At the LDA+U level, orthorhombic CdMn4O8Zn (#22) (-1.5% biaxial strain in the (001) plane) shows a largest atomic spin magnetic moment of 3.783 Bohr magnetons.

According to DFT-LDA, MnNi2Cu (Cmmm) (-0.5% uniaxial strain along [100]) has a largest atomic spin magnetic moment of 2.592 Bohr magnetons, an E(ε) − E(0) of 0.184 meV per atom and an applied uniaxial stress (σ > 0 for tension) of -1.198 GPa.

According to GGA-PBE, orthorhombic CoK2LiP2 (#72) has a largest atomic spin magnetic moment of 0.010 Bohr magnetons.

Experimentally, Br3CsV (P63/mmc) has an ordered moment of 1.87 μB (CsNiCl3 type, for V, neutron diffraction). At the GGA-PBE level, hexagonal Br3CsV (#194) (remark: not the ground state) shows a largest atomic spin magnetic moment of 3.158 Bohr magnetons.

At the PBE+U level, hexagonal BGa3Gd5 (#193) shows a largest atomic spin magnetic moment of 7.020 Bohr magnetons.

At the PBE+U level, Tl2CoGe2O6 (C2221) shows a largest atomic spin magnetic moment of 2.700 Bohr magnetons.

According to DFT-LDA, thortveitite-type Mn2O7P2 (#12) (+1% biaxial strain in the (100) plane, other dimensions held) has a largest atomic spin magnetic moment of 4.374 Bohr magnetons, an E(ε) − E(0) of 1.846 meV per atom and an average of the two in-plane principal stresses (tension taken as positive) of 2.930 GPa.

At the GGA-PBEsol level, CrTaO4 (I41md) (+2% biaxial strain in the (001) plane) shows a largest atomic spin magnetic moment of 2.743 Bohr magnetons, an E(ε) − E(0) of 9.765 meV per atom and an average of the two in-plane principal stresses (tension taken as positive) of 7.457 GPa.

At the HSE03 level, orthorhombic CdCoF4 (#65) (spins alternating (110) planes) (remark: doubtful: the run may have ended in a false, metastable or unconverged electronic or spin state) shows a largest atomic spin magnetic moment of 2.783 Bohr magnetons.

According to PBE+U, rhombohedral CrCuF12Li6 (#148) has a largest atomic spin magnetic moment of 2.900 Bohr magnetons.

In experiments on MnGa2Se4 (I-4), the ordered moment is 4.8 μB (for Mn, neutron powder diffraction at 4.2 and 3 K). At the GGA-PBEsol level, MnGa2Se4 (I-42m) (remark: not the ground state) shows a largest atomic spin magnetic moment of 4.144 Bohr magnetons.

According to PW91, rhombohedral AlCo8Ta3 (#160) (at 15 GPa) (remark: doubtful: the result may have an error that comes from the set-up or the analysis) has a largest atomic spin magnetic moment of 0.001 Bohr magnetons.

According to PBE+U, CsFeNb2O7 (Pmc21) has a largest atomic spin magnetic moment of 4.250 Bohr magnetons.

At the PBE+U level, tetragonal K2O10V3Y2 (#139) shows a largest atomic spin magnetic moment of 1.010 Bohr magnetons.

At the r²SCAN level, orthorhombic Au2MnO3 (#59) shows a largest atomic spin magnetic moment of 4.510 Bohr magnetons.

According to GGA-PBE, a two-dimensional structure of Cl2Cu (+3% uniaxial strain in its plane, at right angles to a shortest lattice vector) has a largest atomic spin magnetic moment of 0.057 Bohr magnetons, an E(ε) − E(0) of -0.463 meV per atom and a σ_2D (uniaxial, tensile positive) of 0.082 N/m.